At the DFT-r2SCAN level, Nb4Ge3 (P-3m1) shows a formation enthalpy of -0.39 eV/atom. At the OFR2 level, B2 PdCu shows a formation enthalpy of -0.11 eV/atom. In experiments on it, the formation enthalpy is -25.3 kJ/mol, or -0.131 eV/atom. According to DFT-r2SCAN, Hf2WO7 (hafnium tungsten oxide) (P-1) has a formation enthalpy of -3.17 eV/atom. At the DFT-r2SCAN level, the Ni-Pd-Cu compound Ni2PdCu (P4/mmm) shows a formation enthalpy of 0.03 eV/atom. According to r²SCAN+rVV10, SnS3 (tin sulfide) (P21212) has a formation enthalpy of -0.14 eV/atom. According to r²SCAN+U, ZnSc2CrO6 (P-1) has a formation enthalpy of -2.89 eV/atom. According to DFT-r2SCAN, KTiCd5 (P4/nmm) has a formation enthalpy of -0.01 eV/atom. According to DFT-r2SCAN, Ta3Pt4C (tantalum platinum carbide) (Ama2) has a formation enthalpy of -0.71 eV/atom. At the r²SCAN+rVV10 level, CuCoCr2Te6 (copper cobalt chromium telluride) (R3m) shows a formation enthalpy of -0.27 eV/atom. At the r²SCAN+rVV10 level, KAl2SbO6 (Cm) shows a formation enthalpy of -2.60 eV/atom. According to r²SCAN+rVV10, HfGeF8 (Pmma) has a formation enthalpy of -3.31 eV/atom. At the DFT-r2SCAN level, Sr3NiSi5 (strontium nickel silicide) (P-62m) shows a formation enthalpy of -0.55 eV/atom. At the r²SCAN+rVV10 level, Pd2S (Imma) shows a formation enthalpy of -0.27 eV/atom. According to DFT-r2SCAN, HfTaN3 (hafnium tantalum nitride) (Pnma) has a formation enthalpy of -1.47 eV/atom. According to r²SCAN+rVV10, Ag2Te (silver telluride) (Pnma) (NSP calculation) has a formation enthalpy of -0.07 eV/atom. Experiment gives Ag2Te (P21/c) a formation enthalpy of -37.24 kJ/mol. According to r²SCAN+rVV10, SmBe2ScS5 (samarium beryllium scandium sulfide) (Amm2) has a formation enthalpy of -1.77 eV/atom. At the DFT-r2SCAN level, the W-Ni-Cu compound W2NiCu (I4/mmm) shows a formation enthalpy of 0.29 eV/atom. According to r²SCAN+rVV10, YSbSe4 (P-3m1) has a formation enthalpy of -0.84 eV/atom. At the DFT-r2SCAN level, SrNbWO6 (strontium niobium tungsten oxide) (Pmn21) shows a formation enthalpy of -2.84 eV/atom. At the r²SCAN+U level, NiCr2ZrO6 (nickel chromium zirconium oxide) (P2/c) shows a formation enthalpy of -2.54 eV/atom. At the DFT-r2SCAN level, TaF (P-1) shows a formation enthalpy of -1.99 eV/atom. At the DFT-r2SCAN level, NaLiB4O7 (Fdd2) shows a formation enthalpy of -2.57 eV/atom. At the r²SCAN+rVV10 level, LaNbSe4 (lanthanum niobium selenide) (C2/c) shows a formation enthalpy of -1.38 eV/atom. According to r²SCAN+rVV10, HfZnP (hafnium zinc phosphide) (P4/nmm) has a formation enthalpy of -0.77 eV/atom.